DFT results

Cu3Al (P63/mmc), ε_biax = -2.25% in the (10-10) plane
functional: vdW-DF-cx
calculated band gap: 0.00 eV

Ca3N2 (P-3m1)
functional: HSE06
calculated band gap: 2.74 eV
expt.: Ca3N2 (α, anti-bixbyite, Ia-3): band gap = 1.55 eV

Sr4Zn3Ga (Pmm2)
functional: HISS
calculated band gap: 0.00 eV

MgY2Ni9 (R3m), ε_biax = -0.75% in the (10-10) plane
functional: HSE06
calculated band gap: 0.00 eV

CuBSSe (Cc), P = 16 GPa
functional: PBEsol
calculated band gap: 0.99 eV

Ti2MoGe6 (C222)
functional: HSE06
calculated band gap: 0.00 eV

La2GeBr2 (R-3m)
functional: HSE06+D3
calculated band gap: 0.79 eV

ScC2 (C2/c)
functional: HSE12s
calculated band gap: 0.00 eV

WRu3CoSi5 (P4mm), +2.4% biaxial (001) strain at constant perpendicular cell length
functional: r2SCAN+rVV10
calculated band gap: 0.00 eV

Ag4CuAuNb2Te8 (I-4m2)
functional: HSE06
calculated band gap: 1.70 eV

Ti6RhPd (Pm-3)
functional: HSE12s
calculated band gap: 0.00 eV

TaW4MoAs6 (P3m1), +0.8% strain applied along the [0001] axis
functional: v2-sregTM
calculated band gap: 0.00 eV

MnPt2Se6 (C2/m), in the ferromagnetic phase
functional: TASK
calculated band gap: 0.00 eV

Ti2PBi (P63/mmc)
functional: r2SCAN
calculated band gap: 0.00 eV

HfTaTeSSe2 (Pm), ε_biax = +1.2% in the (001) plane
functional: HSE12
calculated band gap: 0.00 eV

delafossite CuAlO2 (R-3m)
functional: r2SCAN
calculated band gap: 2.25 eV

ScTaS4 (P2/m), ε_biax = +0.8% in the (100) plane
functional: r2SCAN+rVV10
calculated band gap: 0.41 eV

AlGa3Sn4S4 (Pm), P = 4.5 GPa
functional: HSEsol
calculated band gap: 0.00 eV

Pb2NbIrO6 (Fm-3m)
functional: HSEsol
calculated band gap: 1.92 eV

Ag2CdGeSe3Te (Cm)
functional: HSE06
calculated band gap: 0.69 eV

Kr (P63/mmc)
functional: PBEsol+D3(BJ)
calculated band gap: 7.15 eV
expt.: Kr (solid): band gap = 11.6 eV (between occupied and unoccupied single-particle bands)

Cd2FeHgTe4 (Pmm2), +1.5% strain applied along the [010] axis
functional: HISS
calculated band gap: 1.80 eV

Cd3SnSSe3 (Cm)
functional: TM
calculated band gap: 0.00 eV

RbGaHf2O6 (P4/mmm), at 7.5 GPa
functional: HSE06@PBE
calculated band gap: 3.39 eV

La2Pt8NiPd (P63/mmc)
functional: r2SCAN
calculated band gap: 0.00 eV

LaNiSi (I41md), on the lattice of SmNiSi
functional: HSE06
calculated band gap: 0.00 eV
expt.: unstrained LaNiSi (I41md): band gap = 0 eV (a metal, no gap)

LaFeCo (Imma)
functional: PBEsol+DMFT
calculated band gap: 0.00 eV

TiPdAu6 (C2/m), +2% uniaxial strain along [100]
functional: PBEsol
calculated band gap: 0.00 eV

anatase-type ZrO2 (I41/amd)
functional: HSE06
calculated band gap: 5.59 eV
expt.: ZrO2 (phase not stated): band gap = 5.8 eV

K2CaPbBr6 (Fm-3m)
functional: PBEsol
calculated band gap: 3.59 eV

La2GaAl2Ge (P-6m2)
functional: HSE06
calculated band gap: 0.00 eV

In2Al5GaTe4S4 (Cm)
functional: HSE06+D3
calculated band gap: 0.64 eV